Computed values

When Rh₅Pd (P4/mmm) is calculated with HSE12s+SOC, the calculated band gap is 0.00 eV. We ran rev-vdW-DF2 on rubidium hexabromotellurate (Rb₂TeBr₆) (I4/m) and found that its calculated band gap is 2.03 eV. Experimentally, Rb2TeBr6 (Fm-3m) has an optical gap of 2.0 eV (300 K, diffuse reflectance). When Rb3Cu2I5 (Immm) is calculated with AK13, the calculated band gap is 2.58 eV. We ran evGW@r2SCAN on RbAgS (P6₃/mmc) and found that its calculated band gap is 1.42 eV. When RbAgCaH₄ (I4mm) (constrained to the RbKCaH₄ lattice) is calculated with evGW0@r2SCAN, the calculated band gap is 3.73 eV. When DyRuAsO (P4/nmm) (on the lattice of LaRuAsO) is calculated with HSE06 hybrid DFT, the calculated band gap is 0.00 eV. We ran LDA (VWN) on TaCu2Al (P4mm) and found that its calculated band gap is 0.00 eV. We ran rev-vdW-DF2 on W₂MoC₂Si (Amm2) and found that its calculated band gap is 0.00 eV.